Computed values

HgZnS₂ (P3m1) / PBEsol+D3(BJ) / theoretical bandgap 0.17 eV
ZrAuGa (C2/m) / BEEF-vdW / E_form -0.49 eV atom⁻¹
SrPtH₄ (Immm) / r2SCAN+D3(BJ) / cell volume per atom 12.0 Å³/atom
Ca2Pt2Ga (C2/m) / HSE06 / cell volume per atom 21.4 Å³/atom
AcInSe₂ (P2₁/m) / r²SCAN / E_form -1.62 eV atom⁻¹
CsY₂TlSe₄ (P6̄m2), under uniaxial strain of -1% in the [0001] direction / r²SCAN / lowest optical phonon frequency at Γ (imaginary shown as negative) 36.77 cm⁻¹ / average ε_∞ 5.946 / directionally averaged long-wavelength refractive index 2.438 / birefringence (n_e − n_o) -0.083
Fe₃Ge (Fm3̄m), under uniaxial strain of +2.4% in the [111] direction / r²SCAN / lowest optical phonon frequency at Γ (imaginary shown as negative) 172.2 cm⁻¹
Ba₄SeS₂Te (Pmmm), under uniaxial strain of +1% in the [001] direction / r²SCAN / maximum first-shell S–neighbour separation r_max 3.364 Å / avg. transverse strain ε_T -0.285 %
NbTa₂Mo₅ (I4/mmm) / PBEsol+DMFT / long-time d-shell moment in the paramagnet (maximum over sites) 0.081 μ_B / maximum equal-time d-shell moment 1.760 μ_B / quasiparticle mass enhancement 1.078
La₆As₃P (Cm), under uniaxial strain of +1.5% in the [100] direction / r²SCAN (remark: without LO-TO splitting) / highest-frequency Γ mode without LO–TO splitting 246 cm⁻¹
SrCu₂GeS₂Se₂ (C2) / PET-OMat-S (machine-learned potential) (remark: without LO-TO splitting) / highest-frequency Γ mode without LO–TO splitting 371 cm⁻¹
HfSe₂ (R3̄m), P = 2 GPa / sX-LDA / theoretical minimum direct band gap 1.681 eV [experimental value: HfSe2 (1T, P-3m1) at ambient pressure: smallest direct gap = 2.02 eV (reflectivity)]
MgGeN₂ (R3m) / PET-MAD-S 1.6 (machine-learned potential) / cell volume per atom 11.9 Å³/atom
Ca₂AgCd (Fm3̄m), constrained to the Ca₂AgIn lattice / rev-vdW-DF2 / near-Fermi-level density of states (DOS, window half-width ≈ 0.2 eV) 0.828 states/eV per atom / Fermi velocity averaged over the Fermi surface 5.542 10⁵ m/s
Mg2PH (R-3m) / PET-MAD-S 1.6+D3(BJ) (machine-learned potential) / bulk modulus B_0 49 GPa
Ti₂MnFePt₄ (Cmmm) / LDA / total magnetic moment per atom 0.69 Bohr magnetons per atom